r2SCAN+D3(BJ) run on tetragonal BiCaIn2 (P4/mmm, No. 123), neutral interstitial calcium (Ca_i), 32-site supercell, all Δμ = 0 relative to the elemental phases (remark: doubtful) finished: formation enthalpy = 0.34 eV
HSE06+D3(BJ) run on trigonal Hf4S10Zr (P-3m1, No. 164), neutral interstitial zirconium (Zr_i), supercell size: 60 atoms finished: theoretical maximum bandgap in the neighbourhood of the Fermi energy = 0.550 eV, theoretical electronic gap between occupied and empty levels = 0.000 eV
MACE-MPA-0 (machine-learned potential) run on orthorhombic CoFeSi (Pnma, No. 62), (010) surface, 3.7 Å thin film finished: E_surf = 2.20 J m-2
r2SCAN meta-GGA run on orthorhombic NO2Zr6 (Pnnm, No. 58), (001) surface, 14.6 Å thin film finished: E_surf = 1.83 J m-2
HSE06 hybrid DFT run on monoclinic Sc5SiTe5 (C2/m, No. 12) (remark: doubtful: it includes the strain energy of another functional's geometry) finished: formation energy from the elements = -1.32 eV/atom
SCAN+rVV10 run on orthorhombic Se2TeY2 (Immm, No. 71) finished: theoretical energy gap = 1.82 eV
DFT (PBEsol) run on Cr2AlB2 (Cmmm), (100) surface, 8.7 Å film finished: nearest-neighbor distance averaged over all atoms = 2.001 Å, height difference between the highest and lowest nuclei in the film = 7.282 Å, shortest interatomic distance = 1.723 Å
HSE06 hybrid DFT run on triclinic Al3B2InP6 (P1, No. 1), tin dopant on an indium site (Sn_In), 1 out of 4 finished: substitution energy E_sub = 1.29 eV
r2SCAN meta-GGA run on trigonal CuInPd2 (P3m1, No. 156), lithium dopant on a palladium site (Li_Pd) (next to 3 In and 9 Pd), x_Li = 25% finished: mean density of states in a window of roughly ±0.4 eV centred on EF = 0.433 states/eV per atom
B3LYP run on antiperovskite Ba3OSn (Pm-3m, No. 221), chlorine dopant on an oxygen site (Cl_O), 1 out of 8 finished: total spin magnetic moment of the cell = 3 μB, maximum local spin moment = 0.026 μB
B3LYP run on wurtzite-derived magnesium germanium nitride, arsenic dopant on a magnesium site (As_Mg), x_As = 12.5% finished: theoretical maximum bandgap in the neighbourhood of the Fermi energy = 1.799 eV, theoretical electronic gap between occupied and empty levels = 1.799 eV, total spin magnetic moment of the cell = 1 μB, maximum local spin moment = 0.253 μB; vs expt.: MgGeN2 (Pna21): band gap 4.28 eV (film, optical transmittance)
PBEsol+DMFT run on tetragonal B2Fe2Gd (I4/mmm, No. 139) finished: highest long-lived on-site d-electron moment in the paramagnetic (PM) phase = 0.439 μB, largest instantaneous d-shell moment m_inst = 1.745 μB, mass enhancement m*/m = 1.546
OFR2 run on triclinic CaS5Sn2 (P-1, No. 2), (110) surface, 7.7 Å thin film finished: electron affinity χ = 5.28 eV
r2SCAN+D4 run on Ba2Cu2O3 (C2/m) (remark: doubtful) finished: direction-averaged hole mass mh (harmonic mean) = 3.897 m₀
PBEsol+D3(BJ) run on rhombohedral BaCa2In2Mg2 (R-3m, No. 166) finished: mean density of states in a window of roughly ±0.4 eV centred on EF = 0.662 states/eV per atom
HSE06 hybrid DFT run on In2Ga3As5 (Cm), neutral Ga interstitial, 30-atom cell finished: theoretical maximum bandgap in the neighbourhood of the Fermi energy = 0.744 eV, theoretical electronic gap between occupied and empty levels = 0.000 eV; vs expt.: Ga0.6In0.4As (alloy, F-43m): band gap 0.9 eV (polycrystal, direct, n-type, extrapolated to 0 K, optical absorption)
HSE06 hybrid DFT run on triclinic As2Co2CuO8 (P-1, No. 2), germanium dopant on an arsenic site (Ge_As), 1 out of 8 finished: theoretical electronic gap between occupied and empty levels = 1.105 eV, total spin magnetic moment of the cell = 29 μB, maximum local spin moment = 3.081 μB
DFT (PBEsol) run on SrPdAuAs2 (P4/nmm), (100) surface, 6.7 Å film finished: E_surf = 0.86 J m-2
r2SCAN+SOC run on tetragonal CaLaSe2 (I4_1/amd, No. 141) finished: mean density of states in a window of roughly ±0.2 eV centred on EF = 0.401 states/eV per atom
N12 run on orthorhombic KLaO6Ti2 (Imm2, No. 44), barium dopant on a lanthanum site (Ba_La), 1 out of 4 (remark: doubtful: the moment doesn't fit the electron count, so bands are partly filled on this k-mesh) finished: total spin magnetic moment of the cell = 0.704 μB, maximum local spin moment = 0.040 μB
r2SCAN meta-GGA run on NbNi2 (Cmcm), (100) surface, 7.8 Å film finished: mean density of states in a window of roughly ±0.2 eV centred on EF = 1.026 states/eV per atom
HSE06 hybrid DFT run on TiVO4 (P21/m), (010) surface, 11.0 Å film finished: nearest-neighbor distance averaged over all atoms = 1.741 Å, height difference between the highest and lowest nuclei in the film = 9.803 Å, shortest interatomic distance = 1.650 Å
DFT (PBEsol) run on tetragonal AlNNiSc (P4/nmm, No. 129), (100) surface, 5.0 Å thin film finished: E_surf = 1.90 J m-2
HISS run on TiCuAl2 (R-3m), (11-20) surface, 7.1 Å film finished: theoretical energy gap = 0.00 eV
TM run on Y2BiO2 (I4/mmm), In substituting for Bi, 20% In finished: mean density of states in a window of roughly ±0.4 eV centred on EF = 0.223 states/eV per atom
HSE06 hybrid DFT run on orthorhombic Ru5V7 (Cmmm, No. 65), (010) surface, 18.9 Å thin film finished: mean density of states in a window of roughly ±0.2 eV centred on EF = 0.625 states/eV per atom
HSEsol run on MgPSn, (10-11)-oriented film, ~8 Å thick, indexed on the ordered crystal's axes finished: theoretical energy gap = 0.00 eV
HSE06 hybrid DFT run on tetragonal FeGe2 (iron digermanide) (I4/mcm, No. 140), arsenic dopant on a germanium site (As_Ge), 1 out of 16 finished: mean density of states in a window of roughly ±0.4 eV centred on EF = 0.237 states/eV per atom, DOS spin polarization near EF = 32.90 %, total spin magnetic moment of the cell = 17.27 μB, maximum local spin moment = 2.649 μB
r2SCAN meta-GGA run on TaGa2Al (I4/mmm) finished: cell volume per atom = 15.5 Å^3/atom
r2SCAN+D3(BJ) run on TaW2ReSe8 (Pmm2) (remark: doubtful: the cells may be in different spin or electronic states, so their differences needn't come from the stated change) finished: B0 = 53 GPa
r2SCAN0 run on monoclinic As2CoP2Rh (Pc, No. 7) finished: theoretical energy gap = 1.60 eV
HSE06 hybrid DFT run on tetragonal Cd2GeP4Sn (I-4, No. 82), (100) surface, 8.7 Å thin film finished: ionization potential (IP) = 5.27 eV